First-principles data

Rb2ScAgBr6 (Fm-3m), (111) plane strained biaxially by +3% | PET-OMat-S (machine-learned potential) | volume per atom 35 Å³/atom
ZnCdSi2O6 (Cm), (010) plane strained biaxially by +1.5% | PET-OMat-S (machine-learned potential) | volume per atom 10 Å³/atom
4H-SnSe2 (P63mc) | PBE+D3(BJ) | volume per atom 26 Å³/atom [experiment: SnSe2 (P-3m1): volume 25.74 Å³/atom (diffraction)]
GaYN2 (P3m1) | SevenNet-0+D3(BJ) (machine-learned potential) (remark: doubtful: it relaxed to a cell whose proportions differ from the given one's by over 8%) | volume per atom 15 Å³/atom
ZrSe2 (P-3m1), +2% uniaxial strain along [1-100] | PBE+D3(BJ) | volume per atom 25 Å³/atom
ordered In0.75Ga0.25P (Cm), (001) plane strained biaxially by +0.75% | PET-OMat-S (machine-learned potential) | volume per atom 25 Å³/atom
CaCoO3 (Pm-3m), P = 12 GPa | PBEsol | volume per atom 10 Å³/atom
ZrSe3 (P2_1/m), ε_[100] = -0.75%, uniaxial | GFN1-xTB (tight binding) | volume per atom 22 Å³/atom [experiment: unstrained ZrSe3 (P21/m): volume 23.89 Å³/atom (diffraction)]